Simulation summary

Calculations on SrZrO3 [Pm-3m] (on the lattice of SrTiO3) with DFT (PBE) (remark: doubtful) yield a m_h* (harmonic average over directions) of 0.574 m₀. Calculations on ordered Hf0.5Zr0.5O2 [P-4m2] with DFT (PBE) yield a calculated electronic band gap of 4.3 eV. With DFT-LDA, we obtain for α-MoO3 [Pnma] (remark: doubtful: it includes the strain energy of another functional's geometry) a formation energy of -2.2 eV/atom. Experiment gives it a formation enthalpy of -745.3 kJ/mol (298 K, Kubaschewski thermochemical tables). Calculations on MnFeNi6 [P4/mmm] with DFT (PBEsol) yield an a of 3.500 Å, a c-axis length of 7.007 Å, a ρ of 8.955 g cm⁻³, an average nearest-neighbor distance of 2.461 Å, a d_min(Mn–first shell) of 2.475 Å and a longest Mn–neighbour distance in the first coordination sphere of 2.496 Å. Calculations on PdNiGe2 [P21/m] with DFT-LDA yield an a of 5.507 Å, a b-axis lattice constant of 3.467 Å, a c-axis length of 5.938 Å, a ρ of 9.092 g cm⁻³, an average nearest-neighbor distance of 2.368 Å and a ∠(a, c) of the conventional cell of 90.30 deg. With DFT (PBEsol), we obtain for AlBN2 [Pmc21] ([100] axis strained uniaxially by +3%) a static ε_r of 12. Calculations on hcp rhenium ([1-100] axis strained uniaxially by -1.6%) with EAM (force field) (remark: without LO-TO splitting) yield a highest optical phonon frequency at Γ of 249 cm-1. Calculations on MgCuO2 [Pmn21] with PET-OMat-S (machine-learned potential) yield a B_0 of 122 GPa. With PET-OMAD-S (machine-learned potential), we obtain for ordered AlAs0.5Sb0.5 [R3m] a lowest Γ-point phonon frequency excluding acoustic modes (imaginary reported as negative) of 59.41 cm-1. Calculations on titanium orthosilicate [Cmmm] with r2SCAN meta-GGA yield a m_h* (harmonic average over directions) of 1.736 m₀. With DFT (PBE), we obtain for PtPd2NiSi4 [Pm] (+2.4% biaxial strain in (100), no Poisson relaxation) a density of electronic states g(E) within roughly 0.2 eV on either side of the Fermi level of 0.317 states/eV per atom and a mean in-plane stress (negative in compression) of 7.640 GPa. With DFT (PBEsol), we obtain for Nb2CuAl [Pmmm] (biaxial ε_∥ = +1%, (001) plane) (remark: without LO-TO splitting) a highest optical phonon frequency at Γ of 347 cm-1. With DFT (PBEsol), we obtain for Li5PS4Cl2 [Amm2] (+1% biaxial strain in (001), no Poisson relaxation) a m_h* (harmonic average over directions) of 1.429 m₀, an E(ε) − E(0) of 0.790 meV atom⁻¹ and a mean in-plane stress (negative in compression) of 0.778 GPa. Calculations on MnFePt6 [P4/mmm] with DFT (PBEsol) yield a density of electronic states g(E) within roughly 0.2 eV on either side of the Fermi level of 0.843 states/eV per atom, a DOS spin polarization near E_F of -0.02 % and a maximum spin magnetic moment on a single atom of 3.626 Bohr magnetons. Calculations on CdSnSiGeO7 [P1] ([010] axis strained uniaxially by -2.4%) with PET-OMAD-S (machine-learned potential) yield an E(ε) − E(0) of 2.643 meV atom⁻¹ and a σ_uniaxial (tensile > 0) of -2.792 GPa. With DFT (PBEsol), we obtain for Mg3Al2N4 [C2/c] an average volume per atom of 11 Å3/atom. With PBE+U, we obtain for BaCdNi4O8 [Imm2] an a of 8.187 Å, a b-axis lattice constant of 9.122 Å and a c-axis length of 5.143 Å. With DFT (PBEsol), we obtain for VNbO4 [Cmmm] (biaxial ε_∥ = -1%, (010) plane) a magnetization M of 0.3 Bohr magnetons per atom. With DFT (PBEsol), we obtain for MgLa2GeO6 [P4/mmm] (remark: doubtful) a m_h* (harmonic average over directions) of 1.038 m₀. Calculations on Sb4Se2STe3 [Cm] (biaxial ε_∥ = +3%, (010) plane) with DFT (PBEsol) yield an average volume per atom of 29 Å3/atom. With PBE+D3(BJ), we obtain for Mo3ReS8 [P-6m2] a magnetization M of 0.0 Bohr magnetons per atom. With DFT (PBEsol), we obtain for Mn2Co5Ni [P4/mmm] (remark: doubtful) a formation energy of 0.1 eV/atom. Calculations on Sc2MnFeO6 [R3] with DFT (PBE) (remark: not the ground state) yield an average volume per atom of 11 Å3/atom. With DFT (PBEsol), we obtain for HfTa3Si4 [Pmma] a density of electronic states g(E) within roughly 0.4 eV on either side of the Fermi level of 0.399 states/eV per atom.